Simulation summary

Within SevenNet-l3i5 (machine-learned potential), BaNb2O6 [C2/m] is found to have a lowest optical phonon at the zone centre (negative if imaginary) of 79.99 cm⁻¹.
Within BLYP, IrPt3 [Pm-3m] (remark: doubtful: it includes the strain energy of another functional's geometry) is found to have an energy of formation of 0.15 eV/atom.
Cd2HgSTe2 [P3m1, #156] was studied in PBEsol, where its lowest optical phonon at the zone centre (negative if imaginary) equals 21.13 cm⁻¹, its mean lattice thermal conductivity at 300 K equals 1.640 W/(m K) and its lattice thermal conductivity along the c axis at 300 K equals 1.491 W/(m K).
Within PET-OMat-S (machine-learned potential), HfZr2Zn3 [P4/mmm, #123] is found to have a lowest optical phonon at the zone centre (negative if imaginary) of 82.74 cm⁻¹.
CdGaAlSSe3 [P1, #1] (biaxial ε∥ = -2%, (001) plane) was studied in TM (remark: doubtful: the cell isn't fully relaxed), where its energy relative to the unstrained cell equals 3.068 meV/atom and its mean in-plane stress, positive in tension equals -0.967 GPa.
Within HSE06, Mg2Cd2Zn2Se3S3 [P1, #1] is found to have a hole mass (harmonic mean over directions) of 0.426 m_e, a shear modulus (Hill average) of 21.71 GPa, a Young's modulus (Hill average) of 57.94 GPa, a highest zone-centre vibration of the computed cell of 345.0 cm⁻¹, an energy of mixing from MgCdZnSe3 and MgCdZnS3 in the Cm structure of 2.005 meV/atom and a Poisson's ratio (Hill average) of 0.334.
Ga2TeSe [P-6m2] was studied in PET-OMAD-S+D3(BJ) (machine-learned potential), where its bulk modulus equals 37 GPa.
Within MACE-MPA-0 (machine-learned potential), VMo3Ru4 [P-6m2, #187] is found to have a volume of 14.6 Å³/atom.
Sr2PbO4-type Cd2SnO4 ([001], [010] shear strain component = +1.2%) was studied in r2SCAN, where its lowest optical phonon at the zone centre (negative if imaginary) equals 76.84 cm⁻¹.
Within PBEsol, Ti3Mo2Al [P4/mmm, #123] (remark: without LO-TO splitting) is found to have a top optical phonon of 317 cm-1.
Within MACE-MPA-0 (machine-learned potential), HfTaPdSi2 [Cm] is found to have a highest zone-centre vibration of the computed cell of 443.3 cm⁻¹ and an energy of mixing from Hf2PdSi2 and Ta2PdSi2 in the Immm structure of 16.70 meV/atom.
ordered Cd0.125Zn0.875S0.875Se0.125 [P3m1, #156] was studied in r2SCAN, where its volume equals 20.6 Å³/atom.
KNaTiF6 [P312, #149] (biaxial ε∥ = +1%, (10-10) plane) was studied in LDA, where its theoretical smallest direct gap equals 5.029 eV.
AgTlSnCl5F [P1, #1] was studied in r2SCAN, where its mean distance from Cl to its nearest neighbour equals 2.453 Å.
Within PET-OMat-S (machine-learned potential), Ag2Pd2AuSn [P1] is found to have an energy of formation of -0.21 eV/atom.
Within LDA, ZrSeTe [P3m1] is found to have a volume of 25.8 Å³/atom.
Within HSE12s, ordered Ga0.4Al0.6As0.4Sb0.6 [R3m, #160] (P = 1.5 GPa) is found to have a theoretical band gap of 1.17 eV.
TlMnF6 [R-3, #148] (in the unit cell of TlCoF6) was studied in AM05, where its density of states within about 0.2 eV of the Fermi level equals 0.227 states/eV per atom, its spin polarisation near the Fermi level equals 7.27 % and its largest spin moment on one atom equals 2.465 μB.
CdSe [P4_2/mnm, #136] ([110], [001] shear strain component = +1.2%) was studied in r2SCAN, where its energy relative to the unstrained cell equals 0.155 meV/atom and its shear stress equals 0.136 GPa.
Within HSE06, ordered Hg0.5Zn0.5Te [I-42d, #122] (P = 1.5 GPa) is found to have a change in volume of -3.118 %.
ZrZn [P4/mmm, #123] was studied in RPA@r2SCAN, where its energy of formation equals -0.30 eV/atom.
Within r2SCAN, ordered Cd0.8Mg0.2S0.8Se0.2 [R3m, #160] (biaxial ε∥ = +1.6%, (11-20) plane) (remark: doubtful) is found to have a static permittivity of 8.9.
A15 V3Ir [Pm-3n, #223] (biaxial ε∥ = +3.6%, (111) plane) was studied in PET-OMAD-S (machine-learned potential), where its volume equals 13.7 Å³/atom. Measurements on unstrained V3Ir (Pm-3n) find a volume of 13.70 Å³/atom (diffraction).
Within PBEsol, Sn3Pb3S2Se4 [C2, #5] (biaxial ε∥ = +1%, (010) plane) is found to have a volume of 26.7 Å³/atom.
Within TM, TiCu2Ga [Fm-3m, #225] is found to have an energy of formation of -0.29 eV/atom.
RbAgSb2S4 [C2] (on the lattice of RbKSb2S4) was studied in HSE06 (remark: doubtful: a control may not isolate what it is meant to, or may not be quite as described; without LO-TO splitting), where its top optical phonon equals 346 cm-1.
Within SG4, SrNiSeO6 [P312, #149] (P = 2 GPa) (remark: doubtful) is found to have a static permittivity of 11.0.
Within HSE06, Nb5Mo3 [Cmmm] is found to have a density of states within about 0.2 eV of the Fermi level of 0.723 states/eV per atom.
Within LDA, HfTiOS [P-3m1, #164] is found to have a density of states within about 0.2 eV of the Fermi level of 0.582 states/eV per atom.
PtIr2Cu3 [P-6m2, #187] was studied in rev-vdW-DF2, where its density of states within about 0.2 eV of the Fermi level equals 1.095 states/eV per atom.
ordered Mg0.8Hg0.2O [I4/m, #87] was studied in PBEsol, where its shear modulus (Hill average) equals 80.32 GPa, its Young's modulus (Hill average) equals 204.2 GPa, its elastic constant C11 equals 229.0 GPa, its elastic constant C12 equals 94.13 GPa and its elastic constant C13 equals 112.1 GPa.
LuAlSi2O7 [C2] was studied in MACE-MPA-0 (machine-learned potential), where its bulk modulus equals 162 GPa.